As measured, NbO(PO4) (P4/n) has a volume of 11.97 Å³/atom (diffraction).
Task: estimate the r2SCAN+rVV10 result for orthorhombic NbO(PO4) (P212121, #19).
Answer: cell volume per atom 14.0 Å³ per atom

Task: estimate the r²SCAN result for Ti2VC3 (P63/mmc).
Answer: cell volume per atom 9.7 Å³ per atom

Task: estimate the r²SCAN result for orthorhombic Mn5Rh4Au4Sn (Cmmm, #65).
Answer: cell volume per atom 15.6 Å³ per atom

Task: estimate the r²SCAN result for monoclinic V8C3O (P2, #3).
Answer: cell volume per atom 10.7 Å³ per atom

Task: estimate the r²SCAN result for tetragonal K2Hf4Sb4ON (P4/mmm, #123).
Answer: cell volume per atom 25.7 Å³ per atom

Task: estimate the r²SCAN result for orthorhombic LaRuSnH (Pnma, #62).
Answer: cell volume per atom 18.4 Å³ per atom

Task: estimate the vdW-DF3-opt2 result for Al(NH2)F2 (Cc).
Answer: cell volume per atom 8.1 Å³ per atom

Q: What does HSEsol give for monoclinic ordered Cs1.75Li0.25PtBr2Cl4 (P2, #3)?
A: The cell volume per atom is 30.9 Å³ per atom.

When Sc2O3 (Ia-3) is measured, the volume is 11.96 Å³/atom (diffraction).
Task: estimate the r²SCAN result for cubic Sc2O3 (Ia-3) (no spin).
Answer: cell volume per atom 11.9 Å³ per atom

Task: estimate the r2SCAN+rVV10 result for orthorhombic SrNb2Se4 (P212121, #19).
Answer: cell volume per atom 23.8 Å³ per atom

Q: What does r2SCAN+rVV10 give for orthorhombic Rb2NaInAs2 (Ibam, #72)?
A: The cell volume per atom is 30.6 Å³ per atom.

Q: What does r²SCAN give for CaTa2O4 (Cmcm)?
A: The cell volume per atom is 11.9 Å³ per atom.

Q: What does r²SCAN give for V21C20H (C2/m)?
A: The cell volume per atom is 8.9 Å³ per atom.

Task: estimate the r2SCAN+rVV10 result for CsTi3InBi4 (P6/mmm).
Answer: cell volume per atom 30.5 Å³ per atom

Q: What does r²SCAN give for monoclinic Li4CaGd2Al2N6 (C2/m, #12)?
A: The cell volume per atom is 11.7 Å³ per atom.

Q: What does r²SCAN give for hexagonal Ho3CuSiSe7 (P63, #173)?
A: The cell volume per atom is 22.9 Å³ per atom.

Q: What does r2SCAN+rVV10 give for tetragonal K3AgSn3Se8 (P4/nbm, #125)?
A: The cell volume per atom is 29.2 Å³ per atom.

Task: estimate the r²SCAN result for monoclinic ZrTa2O7 (Cm, #8).
Answer: cell volume per atom 14.2 Å³ per atom

Q: What does r2SCAN+rVV10 give for rhombohedral Tl2NbSe2 (R3m, #160)?
A: The cell volume per atom is 25.4 Å³ per atom.

Q: What does r2SCAN+rVV10 give for monoclinic NaRhP2O7 (P21/c, #14)?
A: The cell volume per atom is 11.4 Å³ per atom.

Task: estimate the r²SCAN result for triclinic Ca15Ge8SiO32 (P1, #1).
Answer: cell volume per atom 14.4 Å³ per atom

Experimentally, Li2O2 (P63/mmc) has a volume of 8.47 Å³/atom (diffraction).
Task: estimate the HSE06 result for hexagonal Li2O2.
Answer: cell volume per atom 8.0 Å³ per atom

Q: What does r²SCAN give for orthorhombic KHg2InS4 (I222, #23)?
A: The cell volume per atom is 27.9 Å³ per atom.

Task: estimate the r²SCAN result for monoclinic Ta8W7Au6 (C2/m, #12).
Answer: cell volume per atom 17.0 Å³ per atom

As measured, VMoO5 (P4/n) has a volume of 13.30 Å³/atom (diffraction).
Task: estimate the r²SCAN result for orthorhombic VMoO5 (Pnma, #62).
Answer: cell volume per atom 12.9 Å³ per atom

As measured, Pd3B (Pnma) has a volume of 12.49 Å³/atom (diffraction).
Q: What does r²SCAN give for orthorhombic Pd3B (Pnma, #62)?
A: The cell volume per atom is 12.7 Å³ per atom.

Task: estimate the r2SCAN+U result for Na11V4O16 (Pm).
Answer: cell volume per atom 15.3 Å³ per atom

Q: What does HSE06 give for monoclinic Mg2BeO3 (C2/c, #15)?
A: The cell volume per atom is 9.8 Å³ per atom.

Task: estimate the r²SCAN result for rhombohedral NaMgSc8N9 (R3m, #160) (no spin).
Answer: cell volume per atom 12.4 Å³ per atom

Q: What does r²SCAN give for tetragonal Ti2ZnSb3 (P-4m2, #115)?
A: The cell volume per atom is 20.2 Å³ per atom.

Task: estimate the HSEsol result for cubic Tl2Sn2O7 (Fd-3m, #227).
Answer: cell volume per atom 12.4 Å³ per atom

In experiments on V2O5 (Pmmn), the volume is 12.65 Å³/atom (diffraction).
Q: What does r2SCAN+U+rVV10 give for beta-V2O5 (P21/m, #11)?
A: The cell volume per atom is 11.1 Å³ per atom.